Computed values

compound; space group; functional; volume [Å³ per atom]; observed
ZnSiN2; Pmc21; r²SCAN; 10; -
La4SiO2; R-3m; r²SCAN; 24; -
Hf2ScSb; I-4; r²SCAN; 23; -
Ga3Ca3SbSi2O14; P321; r²SCAN; 12; -
RuSi2; Cmce; r2SCAN+rVV10; 14; -
carlfriesite (CaTe3O8); -; r²SCAN; 13; volume 13.37 Å³/atom (diffraction)
Ga5AuCa2; Amm2; r²SCAN; 21; -
Cd2MgSe3; Cmc21; r²SCAN; 28; -
Ca2Pd3Al; R-3m; PBEsol; 18; -
ReTaSi; Ima2; r²SCAN; 15; -
ordered ZnTe0.8S0.2; Imm2; r2SCAN+rVV10; 26; -
BeZn15Ba8O24; Fmm2; r2SCANh; 13; -
K2(NO2)(NO3); P1; r2SCAN+rVV10; 15; -
CrY16Se15S16; Cm; r²SCAN; 24; -
YRh3P; I4mm; r²SCAN; 16; -
Ni2CaSiP; P4/nmm; r²SCAN; 14; -